Calculated properties

We ran r²SCAN+D3(BJ) on rhodium(III) bromide (C2/m) and found that its lowest q = 0 optical phonon frequency ν_opt (minus sign if imaginary) is 77.75 cm^-1. When sodium zinc arsenate (I-4) is calculated with SevenNet-l3i5 (machine-learned potential), the cell volume per atom is 15.2 A^3/atom. When BaMgYWO6 (Cm) is calculated with MACE-MPA-0 (machine-learned potential), the lowest q = 0 optical phonon frequency ν_opt (minus sign if imaginary) is 100.7 cm^-1. We ran PBEsol on TiCoIrAl (Pmmm) (remark: without LO-TO splitting) and found that its highest Γ-point phonon frequency is 382 cm^-1. We ran PBEsol on BeZnTe2 (P-4m2) ([110] axis strained uniaxially by +1.6%) and found that its ΔE vs. the undeformed cell is 1.086 meV/atom and its σ (uniaxial, tension positive) is 0.919 GPa. When ordered Sn0.75Ge0.25O2 (Pmmm) is calculated with rigid-ion Morse (force field), the cell volume per atom is 11.3 A^3/atom. When InAl3N2As2 (P3m1) is calculated with PBEsol, the density of states N(E) averaged over approximately EF ± 0.2 eV is 0.110 states/eV per atom, the Voigt–Reuss–Hill shear modulus is 33.56 GPa, the Hill Young's modulus EH is 90.25 GPa, the elastic constant C11 is 134.7 GPa, the elastic constant C12 is 82.90 GPa and the elastic constant C13 is 60.92 GPa. When Zn4SSe2Te (Amm2) is calculated with PBEsol, the calculated Eg is 0.57 eV. We ran r²SCAN on Ba3TaN3 (Cmcm) and found that its volumetric mass density is 6.458 g cm⁻³, its nearest-neighbor distance averaged over all atoms is 2.311 angstrom, its lattice parameter a is 9.435 angstrom, its b is 11.67 angstrom, its c lattice constant is 5.929 angstrom and its average distance from the Ba site to its first coordination shell is 2.909 angstrom. We ran r²SCAN+SOC on Rh (R-3m) and found that its density of states N(E) averaged over approximately EF ± 0.2 eV is 1.488 states/eV per atom and its energy relative to the face-centred cubic (fcc) structure is 31.43 meV/atom. When Pb5Ge4Si3 (P3m1) (on the lattice of Sn5Ge4Si3) is calculated with r²SCAN, the calculated Eg is 0.00 eV. We ran r²SCAN on BaPBiO6 (P312) and found that its volumetric mass density is 5.970 g cm⁻³, its nearest-neighbor distance averaged over all atoms is 1.881 angstrom, its lattice parameter a is 5.150 angstrom, its c lattice constant is 5.731 angstrom and its mean distance d_avg of the 6 nearest atoms from the P site is 1.733 angstrom. We ran HSE06 on Sr2Sc2O5 (C2/m) (P = 5 GPa) and found that its calculated Eg is 4.91 eV. We ran rev-vdW-DF2 on IrPdCuGa (F-43m) (+2% (001) biaxial strain, out-of-plane dimension fixed) and found that its lowest q = 0 optical phonon frequency ν_opt (minus sign if imaginary) is 119.4 cm^-1. When BeCuP (F-43m) is calculated with PBEsol+D3(BJ), the electron effective mass m* is 0.43 m0. When RbPtF6 (R-3) (at the lattice parameters of KPtF6) is calculated with OFR2, the calculated Eg is 0.00 eV. We ran PBEsol on Cu2InGaSeTe3 (P1) (P = 6 GPa) and found that its lowest q = 0 optical phonon frequency ν_opt (minus sign if imaginary) is 38.68 cm^-1. When zinc telluride is calculated with LDA+SOC, the cell volume per atom is 27.1 A^3/atom. Experimentally, ZnTe (F-43m) has a volume of 28.22 Å³/atom (diffraction). We ran PBEsol on Li3IrO4 (Cmmm) (remark: not the ground state) and found that its K0 is 99 GPa. We ran PET-OMat-S (machine-learned potential) on Mg6SeTe5 (R3) and found that its cell volume per atom is 33.1 A^3/atom. When Li2YO6I (R-3) is calculated with mBEEF (remark: doubtful), the orientationally averaged effective hole mass (harmonic average) is 3.005 m0. When Zn6Se2TeS3 (P1) is calculated with PBEsol, the K0 is 68 GPa. We ran PBEsol on SrCaSSe (R3m) and found that its cell volume per atom is 25.9 A^3/atom. We ran N12 on SbSO3F (P21/m) and found that its cell volume per atom is 17.2 A^3/atom.